First-principles data

Q: What does rVV10 give for the (001) surface of rutile magnesium fluoride [P42/mnm] (4.6 Å slab)?
A: The electron affinity is 2.29 eV.

Q: What does DFT-PBE give for the (11-20) surface of AlB2P3 [P3m1] (6.8 Å slab)?
A: The electron affinity is 4.68 eV.

Task: estimate the DFT-PBEsol result for the (010) surface of TlBS3 [P21/c] (5.9 Å film).
Answer: electron affinity 2.68 eV

In experiments on SiO2 (amorphous), the electron affinity is 0.9 eV (300 K, approximate).
Task: estimate the PBE+D3 result for the (100) surface of SiO2 [I41/amd] (7.0 Å film).
Answer: electron affinity 2.74 eV

Task: estimate the DFT-PBEsol result for the (100) surface of LaTeF [P4/nmm] (6.4 Å slab).
Answer: electron affinity 3.35 eV

Task: estimate the DFT-HSE06 result for Al substituting for Ge (Al_Ge) (next to 2 Se and 1 Te) in a sheet of Ge4Se3Te (sublattice concentration 1/16) (remark: doubtful: the k-mesh, or the interpolation on it, may be too coarse).
Answer: electron affinity 3.57 eV

Q: What does PBE+D3(BJ) give for a 2D sheet of Sn2Hf2S3Se5 [Cm] (2-layer-thick film) (remark: doubtful)?
A: The electron affinity is 5.21 eV.

Task: estimate the DFT-PBE result for the (11-20) surface of Zn3Cd2S5 [R3m] (7.9 Å slab).
Answer: electron affinity 4.05 eV

Q: What does PBE+D3 give for the (11-20) surface of Al4P3As [R3m] (9.8 Å slab)?
A: The electron affinity is 4.61 eV.

Task: estimate the optB88-vdW result for a 2D sheet of Sn2ZrHfS8 [Pm] (1-layer slab).
Answer: electron affinity 5.51 eV

Task: estimate the DFT-HSE06 result for the (11-20) surface of NaBiSeTe [R3m] (8.7 Å film).
Answer: electron affinity 3.37 eV

Task: estimate the PBE+D3(BJ) result for the (101) surface of defect stannite zinc indium selenide (5.2 Å slab).
Answer: electron affinity 4.82 eV

Q: What does rev-vdW-DF2 give for the (001) surface of rock-salt ScN [Fm-3m] (6.8 Å film)?
A: The electron affinity is 3.60 eV.

Task: estimate the DFT-PBEsol result for the (11-20) surface of HgCd2SeTe2 [P3m1] (4.5 Å slab).
Answer: electron affinity 3.66 eV

As measured, SnSe (orthorhombic (GeS-type, Pnma)) has an electron affinity of 4.03 eV ((100) face, photoemission plus optical absorption).
Task: estimate the DFT-HSE06 result for the (001) surface of rocksalt tin selenide [Fm-3m] (11.9 Å slab).
Answer: electron affinity 3.56 eV

Q: What does DFT-PBE give for the (100) surface of YSc4N5 [C2/m] (14.1 Å slab)?
A: The electron affinity is 3.49 eV.